Simulation summary

BaPb3O4 [I4mm], +0.75% uniaxial strain along [100]
functional: MN15
calculated Eg^dir: 4.495 eV

rhombohedral In5NP2As2 [R3m], -2.4% biaxial strain in the (0001) plane, other dimensions held
functional: r2SCAN50
calculated Eg^dir: 1.427 eV
ΔE vs. the undeformed cell: 17.37 meV/atom
mean biaxial stress (tension positive): -5.160 GPa

tetragonal MgSnO2 [I4mm], +1% biaxial strain in the (100) plane
functional: HSE06+D3
calculated Eg^dir: 3.122 eV

Pb3CdSnS5 [R3m], -0.5% uniaxial strain along [0001]
functional: DFT-r2SCAN
calculated Eg^dir: 0.594 eV

CdInAlTe4 [I-4], on the lattice of ZnInAlTe4
functional: DFT-HSE06
calculated Eg^dir: 2.079 eV

cubic ordered Zn2Si0.5Ge0.5O4 [F-43m]
functional: r2SCAN+rVV10
calculated Eg^dir: 2.707 eV

monoclinic In2Al2N3As [C2], on the lattice of In2Al2N3P
functional: HSE03
calculated Eg^dir: 0.779 eV

hexagonal ScTlSSe [P-6m2]
functional: DFT-PBEsol
calculated Eg^dir: 1.288 eV

rhombohedral MgBe2Zn2Se5 [R3m], on the lattice of MgBe2Zn2S5
functional: DD-r2SCANH
calculated Eg^dir: 4.409 eV

tetragonal Cs2Cd2F4BrCl [I4mm], on the lattice of Rb2Cd2F4BrCl
functional: r2SCAN+D4
calculated Eg^dir: 3.736 eV

monoclinic LaSc2F3At6 [Cm]
functional: DD-RSH-CAM
calculated Eg^dir: 2.825 eV

orthorhombic Si2CN4 [Aea2], +1.5% shear strain between [001] and [100]
functional: DFT-HSE06
calculated Eg^dir: 5.824 eV

tetragonal PNO [P-4]
functional: DFT-HSE06
calculated Eg^dir: 6.140 eV

2H-GaP, -0.75% biaxial strain in the (11-20) plane
functional: DFT-HSE06
calculated Eg^dir: 2.139 eV
measured: GaP (P63mc): band gap 2.19 eV (nanostructure, film, 10 K, photoluminescence excitation)

tetragonal Ge2Si [I-4m2], +1.5% shear strain between [001] and [110]
functional: B1WC
calculated Eg^dir: 1.104 eV

tetragonal MgGeP2 [I-42d], +2.4% uniaxial strain along [001]
functional: HISS
calculated Eg^dir: 2.565 eV
measured: unstrained MgGeP2 (sphalerite, F-43m): band gap 2.0 eV